PBEsol gives Hf2NbO9Sr3 (P4/mmm) a volume of 14 A^3/atom.

SevenNet-0 (machine-learned potential) gives CdZnGa4O8 (C2/m) (-0.5% biaxial strain in the (001) plane) a strain energy per atom of 0.522 meV/atom and a mean biaxial stress (tension positive) of -1.484 GPa.

PBEsol gives Ca2O6SnTi (P4/mmm) a volume of 12 A^3/atom.

PBE gives Cd2ZnTe3 (Imm2) (+1.5% uniaxial strain along [001]) a theoretical band-gap energy of 0.8 eV.

PBEsol predicts that FeNbO6Pb2 (P4/mmm) (+0.8% strain applied along the [001] axis) has a theoretical band-gap energy of 0.0 eV. Experimentally, unstrained PbFe0.5Nb0.5O3 (perovskite, Cm) has a band gap of 2.55 eV (powder, UV-Vis spectroscopy).

CHGNet 0.3.0 (machine-learned potential) predicts that W3MoGe3Si5 (Cm) (-0.8% uniaxial strain along [001]) has a strain energy per atom of 0.246 meV/atom and a uniaxial normal stress (compression negative) of -0.632 GPa.

PBE predicts that Fe2GaN3 (Imm2) has a lattice parameter a of 3.108 Å, a b of 9.443 Å, a unit-cell edge length c of 4.227 Å, a density of 5.982 g/cm3, a mean nearest-neighbour (NN) spacing of 1.861 Å and a shortest N–neighbor distance in the first coordination shell of 1.836 Å.

r2SCAN+D3(BJ) gives ordered In0.5Ga0.5Se (R3m) a conduction-band effective mass of 0.11 m_e.

PBEsol gives HfMo2N6Zr3 (P-3m1) a lattice parameter a of 3.009 Å, a unit-cell edge length c of 17.24 Å, a density of 8.941 g/cm3, a mean nearest-neighbour (NN) spacing of 2.230 Å, a shortest Zr–neighbor distance in the first coordination shell of 2.293 Å and a maximum distance from Zr to its first-shell neighbors of 2.311 Å.

HSE06 predicts that HfO6Pb2Ti (P4mm) has a theoretical smallest direct gap of 3.222 eV.

PBE gives a sheet of Bi2Sb4Se6Te3 (-1.2% biaxial strain in its plane) a theoretical band-gap energy of 0.9 eV.

B3LYP predicts that SSeW (P-3m1) (-0.75% strain applied along the [11-20] axis) has a theoretical band-gap energy of 1.7 eV. Experimentally, SSeW (P3m1) has an optical gap of 1.84 eV (film, 1 layer, photoluminescence band centre).

PBEsol predicts that CuFe6Sn4 (R-3m) (under an applied pressure of 5 GPa) has a D(E) averaged from about 0.4 eV below to about 0.4 eV above EF of 0.658 states/eV per atom, a spin polarization near EF of -29.50 % and a largest single-site spin moment (m_max) of 2.079 μ_B.

PET-OMat-S (machine-learned potential) predicts that CrB-type CaSi (Cmcm) (under an applied pressure of 8 GPa) has a softest optical mode frequency at q = 0 (negative if unstable) of 175.4 cm-1.

PBE gives C2GaNb (P63mc) a volume of 14 A^3/atom.

GW (G₀W₀@PBE) gives ordered Ge0.5Si0.5O2 (P21212) (biaxially strained by +2.4% in the (100) plane) a theoretical smallest direct gap of 4.903 eV.